Calculated properties

Formula	Space group	System	Functional	Remark	Result	measured
NiTiZr<sub>2</sub>Si<sub>4</sub>	Pm, #6	-	DFT-PBE	-	min. Ni–1NN distance 2.371 Å; longest Ni–X distance (X = first-shell neighbor) 2.525 Å	-
ordered Na<sub>0.5</sub>Li<sub>0.5</sub>BO<sub>2</sub>	I-4, #82	uniaxial strain ε = -3.6% along [110]	DFT-PBE	-	c 19.76 Å; volumetric mass density 2.989 g/cm³; mean distance to the closest neighbouring atom 1.648 Å; min. Li–1NN distance 2.043 Å; longest Li–X distance (X = first-shell neighbor) 2.133 Å; mean transverse strain ε<sub>trans</sub> 1.237 %	-
FeCu<sub>2</sub>SSe<sub>2</sub>	P3m1, #156	-	DFT-PBE	-	electronic DOS in a window of about ±0.4 eV centered on the Fermi energy 0.493 states/eV per atom; spin polarization P close to the Fermi level -11.22 %; largest on-site spin moment 2.542 μB	-
Ga<sub>2</sub>Co<sub>6</sub>Dy<sub>3</sub>	Im-3m, #229	-	DFT-PBE	-	formation energy -0.33 eV per atom	-
Chevrel-phase Mo<sub>6</sub>NaSe<sub>8</sub>	-	pressure: 8 GPa	BLYP	-	electronic DOS in a window of about ±0.4 eV centered on the Fermi energy 0.514 states/eV per atom	-
Nb<sub>2</sub>GaScO<sub>8</sub>	C222, #21	-	DFT (r2SCAN)	-	volumetric mass density 4.644 g/cm³; mean distance to the closest neighbouring atom 1.956 Å; lattice parameter a 5.459 Å; b-axis lattice constant 10.29 Å; c 5.457 Å; average nearest-neighbor distance at the 6-coordinate Ga site 2.044 Å	-
SnGeS2	Cmc21	-	DFT (LDA)	-	mean atomic volume 21.6 A^3/atom	-
ordered In<sub>0.5</sub>Al<sub>0.5</sub>Se<sub>0.5</sub>Te<sub>0.5</sub>	P3m1, #156	ε<sub>biax</sub> = +0.8% in the (0001) plane	GLLB-SC	-	conduction-band effective mass 0.16 m0	-
NaHZnP<sub>2</sub>O<sub>7</sub>	P-1, #2	-	MACE-MPA-0 (machine-learned potential)	-	formation energy -2.14 eV per atom	-
terbium monoarsenide	Fm-3m, #225	-	DFT (r2SCAN)	doubtful: the cell isn't fully relaxed	mean atomic volume 24.8 A^3/atom	volume 24.73 Å³/atom (diffraction)
SnIn<sub>2</sub>Cu<sub>2</sub>Sb	P-4m2, #115	ε<sub>biax</sub> = +4.5% in the (001) plane	DFT-PBEsol	-	lattice parameter a 4.703 Å; c 6.091 Å; volumetric mass density 7.362 g/cm³; mean distance to the closest neighbouring atom 2.797 Å; min. In–1NN distance 2.813 Å; longest In–X distance (X = first-shell neighbor) 2.813 Å	-
bismuth disulfide	C2/m, #12	uniaxial strain ε = -1.6% along [100]	DFT-PBEsol	-	lattice parameter a 15.50 Å; b-axis lattice constant 4.021 Å; c 11.18 Å; volumetric mass density 6.551 g/cm³; mean distance to the closest neighbouring atom 2.452 Å; min. S–1NN distance 2.051 Å	-
K<sub>2</sub>SbNbS<sub>6</sub>	P4/m, #83	pressure: 6 GPa	DFT-PBEsol	-	electronic DOS in a window of about ±0.2 eV centered on the Fermi energy 0.428 states/eV per atom	-
ordered BaZr<sub>0.5</sub>Ti<sub>0.5</sub>O<sub>3</sub>	Pmm2, #25	+1.6% [100] uniaxial strain, lateral dimensions fixed	DFT-PBEsol	doubtful	harmonic mean of the directional hole effective masses 1.232 m0	-
AlB2-type HfB2	P6/mmm	+1.6% biaxial strain in the (0001) plane	PW91	-	electronic DOS in a window of about ±0.2 eV centered on the Fermi energy 0.110 states/eV per atom; strain energy E<sub>s</sub> 8.725 meV atom⁻¹; half-trace of the in-plane stress tensor (compression negative) 8.954 GPa	-
CuNi<sub>2</sub>Co	R3m, #160	-	EAM (force field)	-	bulk modulus 162 GPa	-
ZnNi<sub>4</sub>Zr	F-43m, #216	(110)-plane biaxial strain: +1.6%, cell clamped out of plane	vdW-DF-cx	-	electronic DOS in a window of about ±0.2 eV centered on the Fermi energy 0.646 states/eV per atom; strain energy E<sub>s</sub> 8.857 meV atom⁻¹; half-trace of the in-plane stress tensor (compression negative) 6.668 GPa	-
ScCu2InO4	C2/m	-	SevenNet-l3i5 (machine-learned potential)	-	formation energy -1.75 eV per atom	-
SnGeTe2	P4/mmm	+1% biaxial strain in the (001) plane	AM05	-	strain energy E<sub>s</sub> 2.547 meV atom⁻¹; half-trace of the in-plane stress tensor (compression negative) 1.391 GPa	-
TiSnPb<sub>2</sub>O<sub>6</sub>	R3m, #160	-	WC	-	harmonic mean of the directional hole effective masses 0.673 m0	-
Sr3ZrHfTiO9	Amm2	+1.5% biaxial strain in the (100) plane, other dimensions held	DFT (r2SCAN)	-	harmonic mean of the directional hole effective masses 1.458 m0; strain energy E<sub>s</sub> 7.073 meV atom⁻¹; half-trace of the in-plane stress tensor (compression negative) 5.763 GPa	-
lithium gallium ditelluride	R3m, #160	-	DFT-PBE	doubtful	elastic constant C<sub>44</sub> 7.88 GPa; Poisson's ratio (Voigt–Reuss–Hill average) 0.344; longitudinal wave velocity of the polycrystalline aggregate 2.816 km s⁻¹; polycrystalline transverse sound velocity 1.373 km s⁻¹; θ<sub>D</sub> from elastic constants 146.8 K	-
ZnBeS<sub>2</sub>	P3m1, #156	-	optB88-vdW	-	bulk modulus 75 GPa	-
rhombohedral barium titanium oxide	R3m, #160	ε<sub>biax</sub> = +2.4% in the (0001) plane	GLLB-SC	-	harmonic mean of the directional hole effective masses 1.660 m0	-
tricalcium diphosphide	P-3m1, #164	+2% [11-20] uniaxial strain, lateral dimensions fixed	DFT-PBEsol	-	conduction-band effective mass 0.59 m0	-
copper thiogallate	R-3m, #166	ε<sub>biax</sub> = +1.5% in the (0001) plane	DFT (r2SCAN)	-	mean atomic volume 15.9 A^3/atom	unstrained CuGaS2 (I-42d): volume 18.72 Å³/atom (diffraction)
Zr<sub>2</sub>HfCN<sub>2</sub>	P3m1, #156	-	DFT-PBE	-	formation energy -1.53 eV per atom	-
In<sub>3</sub>Se<sub>2</sub>S	Cm, #8	ε<sub>biax</sub> = -1.5% in the (001) plane	PBE+D3(BJ)	-	lattice parameter a 20.37 Å; b-axis lattice constant 3.927 Å; c 8.633 Å; volumetric mass density 5.327 g/cm³; mean distance to the closest neighbouring atom 2.586 Å; min. In–1NN distance 2.531 Å	-
HfGeSi<sub>2</sub>O<sub>8</sub>	Pmmm, #47	uniaxial strain ε = +2.4% along [100]	DFT-PBE	-	lattice parameter a 2.950 Å; b-axis lattice constant 6.341 Å; c 6.316 Å; volumetric mass density 6.119 g/cm³; mean distance to the closest neighbouring atom 1.867 Å; min. Ge–1NN distance 1.817 Å	-
V<sub>2</sub>MnNa<sub>2</sub>O<sub>7</sub>	P-42<sub>1</sub>m, #113	-	PBE+U	-	mean atomic volume 16.0 A^3/atom	-
SiSn	Cm	+0.75% uniaxial strain along [010]	DFT (LDA)	-	mean atomic volume 26.3 A^3/atom	-
BiCuSCl<sub>2</sub>	Cmcm, #63	-	PBE+D3(BJ)	-	lattice parameter a 4.015 Å; b-axis lattice constant 12.54 Å; c 8.458 Å; volumetric mass density 5.855 g/cm³; mean distance to the closest neighbouring atom 2.554 Å; min. Bi–1NN distance 2.702 Å	a = 3.969, b = 12.786, c = 8.597 Å (X-ray diffraction on powder and single crystals, on the paper's own axes)